Simulation summary

[PBEsol] hexagonal LaCl3 [P63/m]: theoretical band gap = 4.07 eV; vs measured: band gap 7.0 eV
[optB86b-vdW] H4MnO2BrCl [Cm] (remark: not the ground state; doubtful): hole mass (harmonic mean over directions) = 1.945 m_e
[r2SCAN] karrooite (Ti2MgO5), (001) surface plane, 10.0 Å thick layer: electron affinity = 3.65 eV
[optB88-vdW] L11 CuNi(11-20) slab [R-3m], 4.9 Å thick layer (remark: doubtful): density of states within about 0.2 eV of the Fermi level = 1.421 states/eV per atom
[PBE] tetragonal TaN [I4_1md]: elastic constant C44 = 232.6 GPa, Poisson's ratio (Hill average) = 0.199, longitudinal speed of sound in a polycrystal = 6.739 km/s, transverse speed of sound in a polycrystal = 4.130 km/s, elastic Debye temperature = 611.6 K
[PBE] trigonal Al3NbTi2(10-10) slab [P-3m1], 7.8 Å thick layer (remark: doubtful: it includes the strain energy of another functional's geometry): surface energy = 1.84 J/m2
[r2SCAN+D3(BJ)] monoclinic TiHfS4 [C2/c]: volume = 20.6 Å³/atom
[AM05] InGaSb2 [Cm]: theoretical band gap = 0.00 eV; vs measured: Ga0.5In0.5Sb (alloy, F-43m): band gap 0.43 eV
[MACE-MPA-0+D3(BJ) (machine-learned potential)] monoclinic Ga4N3Cl3 [Cm]: formation energy = -0.66 eV/atom
[PBEsol] tetragonal CuAgCeGe2 [I-4m2]: net magnetic moment = 0.15 μB/atom
[LDA] monoclinic Sn2Si3C4Ge [Cm], substitutional arsenic impurity at the carbon site (AsC) (next to 4 Sn), substituted fraction x = 1/12: density of states within about 0.4 eV of the Fermi level = 0.150 states/eV per atom
[PBEsol] trigonal Zr2Hf2CN3 [P-3m1], neutral antisite nitrogen on the carbon sublattice (NC), calculated in a cell of 32 atoms: density of states within about 0.4 eV of the Fermi level = 0.261 states/eV per atom
[PBEsol] hexagonal VTa2N3 [P-62m]: elastic constant C33 = 710.6 GPa, elastic constant C44 = 195.6 GPa, Poisson's ratio (Hill average) = 0.263, longitudinal speed of sound in a polycrystal = 7.025 km/s, transverse speed of sound in a polycrystal = 3.986 km/s, elastic Debye temperature = 599.8 K
[PBE] Al4Sb3P [P-43m], Ge substituting for Sb, 1 in 12 (remark: doubtful): net spin moment of the cell = 0.198 μB, largest spin moment on one atom = 0.025 μB
[SevenNet-l3i5 (machine-learned potential)] tetragonal Ga2Te5(100) slab [I4/m], 11.8 Å thick layer: surface energy = 0.09 J/m2
[PET-MAD-S 1.6 (machine-learned potential)] trigonal ZnHgSe2(11-20) slab [P3m1], 4.1 Å thick layer: surface energy = 0.22 J/m2
[r2SCAN] tetragonal Li3PS4(100) slab [I-42m], 11.1 Å thick layer: ionization energy = 5.96 eV
[PBE+D3(BJ)] SnSiO4 [Pc], neutral O interstitial, 24-atom cell, from the pure elements (remark: doubtful: it includes the strain energy of another functional's geometry): formation energy = 1.22 eV
[PBE+D4] cubic CsCl(110) slab [Pm-3m], 14.0 Å thick layer: theoretical smallest direct gap = 4.263 eV; vs measured: bulk CsCl (Pm-3m): band gap 8.3 eV
[PBEsol] rhombohedral CdCaF4(11-20) slab [R-3m], 5.7 Å thick layer: ionization energy = 6.72 eV
[MACE-MPA-0+D3(BJ) (machine-learned potential)] monoclinic HfAgRbTe3 [P2_1/m]: formation energy = -0.76 eV/atom
[HSE06@PBE] monoclinic In2SeS [Pm], 2D form, 1L nanosheet: ionization energy = 6.60 eV
[GFN1-xTB (tight binding)] Ge4Si [C2/m], neutral Ge vacancy (site 2 of 4), 30-atom cell: theoretical gap between filled and empty levels = 0.000 eV
[PET-OMAD-S (machine-learned potential)] ScTlS2 [P63/mmc], Ca substituting for Tl, 1 in 8: substitution energy = -2.55 eV
[LDA] monoclinic Bi2In2Ni3(001) slab [C2/m], 15.4 Å thick layer: work function = 4.46 eV
[LDA] monoclinic NbAs2 [C2/m] (remark: doubtful: it includes the strain energy of another functional's geometry): formation energy = -0.58 eV/atom
[PBEsol] WTaSi4 [Cmmm], (100) surface, 9.2 Å film (remark: doubtful: it includes the strain energy of another functional's geometry): surface energy = 2.49 J/m2
[PBE] GaAlSb2 [Cm], (010) surface, 11.2 Å film: work function = 4.28 eV
[TPSS] rhombohedral ZnS [R3m], substitutional chlorine impurity at the sulfur site (ClS) (site 1 of 3), substituted fraction x = 1/12: theoretical widest gap near the Fermi level = 2.425 eV, theoretical gap between filled and empty levels = 0.000 eV; vs measured: undoped ZnS (sphalerite, F-43m): band gap 3.6 eV (at Γ)
[LDA] FeB-type TiSi: volume = 14.1 Å³/atom
[LDA] Al5GaAs2Sb4 [C2]: density = 4.442 g/cm³, mean distance to the nearest neighbour = 2.551 Å, lattice constant a = 5.942 Å, lattice constant b = 17.82 Å, lattice constant c = 5.942 Å, β of the conventional cell = 90.06 °
[r2SCAN+rVV10] tungstenite (WS2) [P6_3/mmc], with +2.4% equibiaxial strain applied parallel to (0001): theoretical widest gap near the Fermi level = 0.869 eV, theoretical gap between filled and empty levels = 0.869 eV; vs measured: unstrained WS2 (2H, P63/mmc): band gap 1.3 eV (indirect)